{"formula": "tetragonal lutetium silver hydride (Lu₂AgH₂)", "sg": "I4/mmm", "xc": "r2SCAN+D3", "mean atomic volume [A^3/atom]": 14.8}
{"formula": "rhombohedral thallium lutetium gold selenide (TlLu₂AuSe₄)", "sg": "R-3m", "xc": "r2SCAN+rVV10", "mean atomic volume [A^3/atom]": 25.2}
{"formula": "cubic Na3SbSe4", "sg": "I-43m", "xc": "r2SCAN+rVV10", "mean atomic volume [A^3/atom]": 25.6, "experimental value": "volume 26.38 Å³/atom (diffraction)"}
{"formula": "tetragonal molybdenum(II) chloride (MoCl₂)", "sg": "I4/mmm", "xc": "r2SCAN+U+rVV10", "mean atomic volume [A^3/atom]": 25.1, "experimental value": "MoCl2 (Cmce): volume 24.79 Å³/atom (diffraction)"}
{"formula": "orthorhombic CsHgOF", "sg": "Cmc2₁", "xc": "HSE06 hybrid DFT", "mean atomic volume [A^3/atom]": 29.3}
{"formula": "LiCu3S2", "sg": "R3m", "case": "no spin", "xc": "r2SCAN+rVV10", "mean atomic volume [A^3/atom]": 13.9}
{"formula": "cubic Hf₂MnIn intermetallic", "sg": "Fm-3m", "xc": "r2SCAN meta-GGA", "mean atomic volume [A^3/atom]": 20.1}
{"formula": "Ba2SrBN3", "sg": "P4/mmm", "xc": "r2SCAN+rVV10", "mean atomic volume [A^3/atom]": 19.6}
{"formula": "rhombohedral strontium cadmium oxide (SrCdO₂)", "sg": "R-3m", "xc": "r2SCAN+rVV10", "mean atomic volume [A^3/atom]": 14.7}
{"formula": "AlOCl", "sg": "Pca21", "xc": "r2SCAN+D4", "mean atomic volume [A^3/atom]": 18.6, "experimental value": "AlOCl (Pmmn): volume 16.71 Å³/atom (diffraction)"}
{"formula": "monoclinic lutetium tin tantalum oxide (LuSnTaO₆)", "sg": "P2₁/c", "xc": "r2SCAN meta-GGA", "mean atomic volume [A^3/atom]": 12.2}
{"formula": "rhombohedral barium cobalt vanadate (BaCo₂V₂O₈)", "sg": "R-3", "xc": "r2SCAN+U", "mean atomic volume [A^3/atom]": 12.9, "experimental value": "BaCo2V2O8 (I41/acd): volume 12.55 Å³/atom (298 K, diffraction)"}